Calculated properties

crystal; symmetry; system; functional; result; experiment
tetragonal FeLi2F6; P42/mnm; -; r2SCAN+U; volume 10.4 Å³/atom; -
rock salt RbI; -; -; HSE06; calculated least direct gap 4.91 eV; band gap = 6.1 eV (rocksalt)
rhombohedral FeCrB2O6; R-3; -; r2SCAN+rVV10; calculated band gap 0.99 eV; -
rhombohedral Al14Ag3Ca2; R3m; -; r²SCAN; net magnetic moment 0.00 μB/atom; -
LiFeCl3; Amm2; -; r2SCAN+U; "largest atomic moment 3.60 μB; magnetisation 0.23 T; lead of parallel spins over the best other order -10 meV per magnetic atom"; -
orthorhombic FeLi2Br4; Cmmm; -; r2SCAN+U; volume 23.4 Å³/atom; -
cubic PdK2Br6; -; -; HSE06; calculated least direct gap 1.33 eV; -
Zr6SiSb2; P-62m; pH: 7; a Pourbaix diagram (r2SCAN, with tabulated energies of ions and oxides); "driving force to decompose in water at pH 7 and 0 V 3.58 eV per atom; share of its atoms other than O and H that dissolve or leave as gas at pH 7 and 0 V 0.0 %; volume of the solids with oxygen that it turns into at pH 7 and 0 V, over its own 1.2"; -
trigonal Cs2TeF6; P3m1; -; r²SCAN; net magnetic moment 0.00 μB/atom; -
trigonal ZrLi2P2; P-3m1; -; rev-vdW-DF2; net magnetic moment 0.00 μB/atom; -
A15 AlMo3; Pm-3n; -; r²SCAN; bulk modulus 236 GPa; -
tetragonal FeLiS2; I-42d; -; r²SCAN; "density 2.67 g/cm³; cohesive energy 3.99 eV/atom"; -
Ga2SbAs; I-42d; -; r²SCAN; net magnetic moment 0.00 μB/atom; -
α-eucryptite (AlLiSiO4); -; start: r²SCAN; GW (G0W0@r2SCAN); calculated band gap 8.79 eV; -
hexagonal Rh2CaB; P6222; -; r²SCAN; volume 15.4 Å³/atom; -
ScNbI6; P2/m; -; r2SCAN+D4; "density 4.98 g/cm³; energy above competing phases 30 meV/atom; states at Fermi level 0.00 per eV per atom"; -